CoSnTi (Pnma), (010) surface plane, film 8.1 angstroms in thickness by HSE06 hybrid DFT (remark: doubtful: it includes the strain energy of another functional's geometry) => surface energy σ 1.9 J m-2
GaIr₂Ti (P4/mmm), substitutional Sn impurity at the Ga site, 1-in-8 replacement by GGA-PBEsol => electronic DOS in a window of about ±0.4 eV centered on the Fermi energy 0.584 states/eV per atom
Cd4S3Te (Cm) by LAK (remark: doubtful: it includes the strain energy of another functional's geometry) => heat of formation -0.8 eV/atom
MgS₂Se₄Zn₅ (Cm), neutral Zn vacancy (site 3 of 5), supercell of 24 atoms by HSE06 hybrid DFT => calculated largest gap near EF 2.473 eV, calculated energy gap between occupied and unoccupied states 0.000 eV, net spin magnetisation per cell 2 Bohr magnetons, maximum local spin moment 0.345 Bohr magnetons
Co₂Ni₆Pd (C2/m), (001) surface plane, film 7.1 angstroms in thickness by GGA-PBEsol => electronic DOS in a window of about ±0.2 eV centered on the Fermi energy 1.581 states/eV per atom, spin polarization near the Fermi level -77.54 %, maximum local spin moment 1.837 Bohr magnetons
GeIn₂STe₂ (I4mm) by MACE-MPA-0 (machine-learned potential) => atomic volume 28 Å³/atom
MnTiF6 (R-3) by r2SCAN meta-GGA => maximum local spin moment 4.392 Bohr magnetons
Mo₃S₂Te₆W (Pm), substitutional Bi impurity at the Mo site (site 3 of 3), 1-in-6 replacement by r2SCAN+D3(BJ) => substitution energy 2.4 eV
Cu₂Rh₂Zn₃ (R3̄m), (0001) surface plane, film 6.0 angstroms in thickness by GGA-PBEsol => electronic DOS in a window of about ±0.2 eV centered on the Fermi energy 0.733 states/eV per atom
AlI₄Tl (P2₁/c) by HSE06 hybrid DFT => a 8.331 Å, b-axis length 8.306 Å, unit cell dimension c 16.47 Å
SrAuAg (P-6m2), (11-20) surface, 4.7 Å film by GGA-PBEsol => work function 3.8 eV
Ba2PtPd (P21/m) by HSE06 hybrid DFT (remark: doubtful: it includes the strain energy of another functional's geometry) => heat of formation -0.8 eV/atom
GeMnY (Pnma) by DFT-LDA => electronic DOS in a window of about ±0.4 eV centered on the Fermi energy 0.856 states/eV per atom, maximum local spin moment 2.767 Bohr magnetons
AgMg₄PdPt₂ (R3̄m), (112̄0) surface plane, film 9.0 angstroms in thickness by GGA-PBEsol => work function 4.1 eV
Ag₄Au₃, (001)-oriented film, ca. 12 Å thick, outermost silver exchanged for cadmium by GGA-PBEsol => work function 4.3 eV
RuTa (Cmmm), (010) surface plane, film 10.1 angstroms in thickness by GGA-PBEsol => surface energy σ 3.2 J m-2
wurtzite zinc telluride, substitutional Ta impurity at the Zn site, 1-in-18 replacement by GGA-PBEsol (remark: doubtful: the moment doesn't fit the electron count, so bands are partly filled on this k-mesh) => net spin magnetisation per cell 2.75 Bohr magnetons, maximum local spin moment 1.437 Bohr magnetons
Al2PAs (Pmn21), (100) surface, 5.9 Å film by HSE06 hybrid DFT => electron affinity χ 4.2 eV
Al₉Co₂Sr (P6/mmm) by r2SCAN meta-GGA => a 7.851 Å, unit cell dimension c 3.898 Å [observed: a = 7.91, c = 3.96 Å (single crystal, X-ray diffraction)]
WV2O6 (P42/mnm), (100) surface, 9.3 Å film by HSE06 hybrid DFT (remark: doubtful: the run may have ended in a false, metastable or unconverged electronic or spin state) => ionization energy 6.6 eV
beta-arsenic(III) telluride, substitutional Ag impurity at the As site, 1-in-14 replacement by vdW-DF-cx (remark: doubtful: it includes the strain energy of another functional's geometry) => substitution energy 0.6 eV
Ge₅Si (C2/m), (001) surface plane, film thickness: 10.2 Å, termination: H by GGA-PBEsol => calculated band gap Eg 1.1 eV
AlGdPd (P6̄2m), (101̄0) surface plane, film 12.4 angstroms in thickness by GGA-PBEsol => surface energy σ 1.5 J m-2
cadmium(II) sulfide (P4₂/mnm) by Stillinger-Weber (force field) => G_VRH 32.50 GPa, aggregate Young's modulus Y (VRH) 83.37 GPa, elastic stiffness coefficient c11 93.26 GPa, elastic stiffness coefficient c12 55.53 GPa, elastic stiffness coefficient c13 39.31 GPa, elastic stiffness coefficient c33 121.0 GPa [observed: CdS (hexagonal, P63mc): shear modulus 15 GPa (293 K, polycrystal average from single-crystal data), Young's modulus 42 GPa (293 K, polycrystal average from single-crystal data)]
Rb2NbO3F (I4mm), (100) surface, 10.0 Å film by HSE06 hybrid DFT => electron affinity χ 2.5 eV
Ge₂HfTa₂Zr (I4mm), substitutional Nb impurity at the Ta site, 1-in-10 replacement by HSE06 hybrid DFT => substitution energy -0.2 eV
In2Ga4P5As (P3m1) by sX-LDA => calculated largest gap near EF 1.154 eV, calculated energy gap between occupied and unoccupied states 1.154 eV
NiPtTiZn (I4̄m2) by HSEsol => electronic DOS in a window of about ±0.4 eV centered on the Fermi energy 0.208 states/eV per atom
Na₆P₄W (P6₃mc), substitutional S impurity at the P site (7-fold site), 1-in-16 replacement by r2SCAN meta-GGA => a 9.120 Å, unit cell dimension c 7.122 Å, d_avg (doped site to nearest atom) 2.374 Å, relative change in volume per atom -0.185 %
CoIS (C2/m) by evGW0@r2SCAN => calculated Eg^dir 1.380 eV
Cr₂InSe₄ (I4₁/amd), substitutional Al impurity at the In site, 1-in-4 replacement by r2SCAN meta-GGA => electronic DOS in a window of about ±0.4 eV centered on the Fermi energy 0.340 states/eV per atom, spin polarization near the Fermi level 77.36 %, net spin magnetisation per cell 27.27 Bohr magnetons, maximum local spin moment 3.370 Bohr magnetons
AsP (P2₁/m), atomically thin sheet, 1-layer-thick film by vdW-DF2 => calculated band gap Eg 1.7 eV [observed: bulk P0.5As0.5 (alloy, Cmce): band gap 0.26 eV (absorption edge from polarised infrared reflection)]